{"formula": "Zr2HfTiGe4Si4", "sg": "#5", "xc": "PET-OMat-S (machine-learned potential)", "volume [Å³ per atom]": 17}
{"formula": "GaAlSe3", "sg": "#161", "xc": "PBE", "volume [Å³ per atom]": 22}
{"formula": "MgSnCS", "sg": "#160", "xc": "PBEsol", "volume [Å³ per atom]": 20}
{"formula": "Al2SeS", "sg": "P-3m1", "xc": "PBE+D3(BJ)", "volume [Å³ per atom]": 23}
{"formula": "SiC", "sg": "#45", "xc": "LDA", "volume [Å³ per atom]": 10, "measured": "SiC (R3m): volume 10.36 Å³/atom (diffraction)"}
{"formula": "InPbTe2", "sg": "#166", "xc": "PET-OMAD-S (machine-learned potential)", "volume [Å³ per atom]": 31}
{"formula": "CaCdCl4", "sg": "#12", "xc": "PBE+D3(BJ)", "volume [Å³ per atom]": 26}
{"formula": "Ge2SiN4", "sg": "#6", "xc": "PBE", "volume [Å³ per atom]": 12}
{"formula": "Ta2Nb2P3N", "sg": "#5", "xc": "PBEsol", "volume [Å³ per atom]": 14}
{"formula": "La2Ni2Pd2Zn3Ge3", "sg": "P-3m1", "xc": "PBE", "volume [Å³ per atom]": 18}
{"formula": "baddeleyite-type TaNO", "xc": "MACE-MPA-0+D3(BJ) (machine-learned potential)", "volume [Å³ per atom]": 11, "measured": "volume 10.66 Å³/atom (diffraction)"}
{"formula": "Zn2STe", "sg": "#160", "xc": "PBE", "volume [Å³ per atom]": 25}
{"formula": "Cd5Se2Te3", "sg": "#8", "xc": "bond-order (force field)", "volume [Å³ per atom]": 31}
{"formula": "LaY2LuO6", "sg": "#156", "xc": "SevenNet-l3i5 (machine-learned potential)", "volume [Å³ per atom]": 14}
{"formula": "Ru2Al3", "sg": "#139", "xc": "PET-MAD-S 1.6 (machine-learned potential)", "volume [Å³ per atom]": 14}
{"formula": "HfZrGe2O8", "sg": "#82", "xc": "PBE", "volume [Å³ per atom]": 11}
{"formula": "Cr2GaC MAX phase", "sg": "#194", "xc": "PET-MAD-S 1.6 (machine-learned potential)", "volume [Å³ per atom]": 11}
{"formula": "Mg2CdS3", "sg": "#36", "xc": "PBEsol+D3", "volume [Å³ per atom]": 23}
{"formula": "Th2CeO6", "sg": "#71", "xc": "SevenNet-l3i5 (machine-learned potential)", "volume [Å³ per atom]": 14}
{"formula": "HgZnSeTe", "sg": "#160", "xc": "Stillinger-Weber (force field)", "volume [Å³ per atom]": 28}
{"formula": "monoclinic InGaO3", "xc": "PBE", "volume [Å³ per atom]": 13, "measured": "InGaO3 (P63/mmc): volume 11.42 Å³/atom (diffraction)"}
{"formula": "AgPt3Au2", "sg": "C2", "xc": "PET-OMat-S (machine-learned potential)", "volume [Å³ per atom]": 17}
{"formula": "MgPbSeTe", "sg": "#160", "xc": "r2SCAN", "volume [Å³ per atom]": 28}
{"formula": "YSc3B8", "sg": "#191", "xc": "r2SCAN", "volume [Å³ per atom]": 11}
{"formula": "Mg4Ag3Au", "sg": "#229", "xc": "PBE+D4", "volume [Å³ per atom]": 18}
{"formula": "MgHg2Te3", "sg": "#119", "xc": "PBEsol", "volume [Å³ per atom]": 34}
{"formula": "Ba2Ag2CS", "sg": "#187", "xc": "PBEsol", "volume [Å³ per atom]": 23}
{"formula": "Rb3AgAu2C6N6", "sg": "#2", "xc": "PBE", "volume [Å³ per atom]": 27}
{"formula": "Ba2PrSbO6", "sg": "Fm-3m", "xc": "SevenNet-l3i5 (machine-learned potential)", "volume [Å³ per atom]": 17}
{"formula": "Pb2MoO5", "sg": "#12", "xc": "r2SCAN", "volume [Å³ per atom]": 17, "measured": "volume 16.98 Å³/atom (diffraction)"}
{"formula": "LiFeVO4", "sg": "#63", "xc": "r2SCAN", "volume [Å³ per atom]": 11}
{"formula": "cubic SrTiO3", "xc": "LDA", "volume [Å³ per atom]": 12, "measured": "volume 11.91 Å³/atom (diffraction)"}